| crystal | symmetry | case | theory | remark | computed Eg [eV] | experimental value |
|---|---|---|---|---|---|---|
| As2 Ge2 Te5 | P-3m1 | +3% biaxial strain in the (0001) plane | HSE06@PBE | doubtful: the step to a band edge, which was taken from another method's bands, may not hold here | 0.34 | - |
| H6 La1 O6 Y1 | P-6 | +2.4% biaxial strain in the (0001) plane, other dimensions held | HSE06@PBE | - | 5.39 | - |
| Nb1 S1 Se1 | - | atomically thin sheet, +4.5% uniaxial strain in its plane, at right angles to a shortest lattice vector, other dimensions held | LDA | - | 0.00 | - |
| Hf1 O5 W1 | I4mm | - | PW91 | - | 1.55 | - |
| hexagonal diamond Si | P6_3/mmc | +1.2% uniaxial strain along [1-100] | HSE06@PBE | - | 0.83 | unstrained Si (4-layer polytype, P63/mmc): band gap = 1.2 eV (optical transmission) |
| BaPbSn2O6 | P4/mmm | -1% uniaxial strain along [100] | GGA-PBE | - | 0.94 | - |
| Hf1 S1 Se1 | P-3m1 | - | optB88-vdW | - | 0.80 | - |
| α-quartz SiO2 | P3_221 | +1.6% biaxial strain in the (0001) plane | HSE | - | 7.90 | unstrained SiO2 (hexagonal, P3121): band gap = 8.9 eV (direct) |
| Ba2 Ga1 Te5 Y1 | Cmc2_1 | -1.2% uniaxial strain along [001] | HSE06@PBE | - | 0.90 | unstrained Ba2 Ga1 Te5 Y1 (Cmc21): band gap = 1.08 eV (powder, diffuse reflectance) |
| β-Ge3N4 | P6_3/m | +0.5% uniaxial strain along [1-100] | HSE06@PBE | - | 3.61 | - |
| Cu2 S4 Sn1 Zn1 | I-42m | +1.6% biaxial strain in the (001) plane, other dimensions held | GGA-PBE | - | 0.00 | - |
| CoNi3Ge8 | P4/mmm | on the lattice of CoNi3Si8 | r²SCAN | - | 0.00 | - |